{"compound": "CsBeP", "space_group": "P4/nmm", "method": "GGA-PBEsol", "lowest zone-centre optic mode frequency (negative when imaginary) [cm-1]": 56.35}
{"compound": "Ca₂YS₃", "space_group": "P3̄m1", "method": "GGA-PBEsol", "average volume per atom [Å³ per atom]": 21}
{"compound": "Li₂CN₂", "space_group": "I4/mmm", "method": "r2SCAN meta-GGA", "hole effective mass mh* harmonically averaged over directions [m_0]": 1.138}
{"compound": "SnSi₃", "space_group": "Cm", "system": "+3% (001) biaxial strain, out-of-plane dimension fixed", "method": "r²SCANh", "calculated direct gap Eg,dir [eV]": 1.264}
{"compound": "A15-type V₃Ge", "system": "-1.5% strain applied along the [001] axis", "experimental value": "unstrained V3Ge (Pm-3n): volume 13.69 Å³/atom (diffraction)", "method": "rev-vdW-DF2", "average volume per atom [Å³ per atom]": 13}
{"compound": "TaW₂Mo₅", "space_group": "I4/mmm", "method": "GGA-PBEsol", "average volume per atom [Å³ per atom]": 16}
{"compound": "ScRh2NiB", "space_group": "P4/mmm", "system": "+3% biaxial strain in the (110) plane", "method": "HSE06 hybrid DFT", "calculated E_gap [eV]": 0.0}
{"compound": "2H-GaCuO₂", "method": "PET-MAD-S 1.6 (machine-learned potential)", "isotropic average of the lattice thermal conductivity tensor at room temperature [W m⁻¹ K⁻¹]": 23.75, "lattice thermal conductivity perpendicular to the c axis at room temperature [W m⁻¹ K⁻¹]": 20.00, "c-axis lattice thermal conductivity at room temperature [W m⁻¹ K⁻¹]": 31.24, "average lattice thermal conductivity of the isotopically pure crystal at room temperature [W m⁻¹ K⁻¹]": 24.16}
{"compound": "KNbO₃", "space_group": "R3̄", "method": "r2SCAN meta-GGA", "calculated E_gap [eV]": 4.4}
{"compound": "VFe₂Ga", "space_group": "Fm3̄m", "method": "r2SCAN meta-GGA", "lowest zone-centre optic mode frequency (negative when imaginary) [cm-1]": 233.4}
{"compound": "trigonal Y₂O₂S", "experimental value": "band gap 4.8 eV", "method": "GGA-PBEsol", "calculated E_gap [eV]": 2.9}
{"compound": "Ca₂SeF₂", "space_group": "I4/mmm", "method": "GGA-PBEsol", "ε(0)": 15}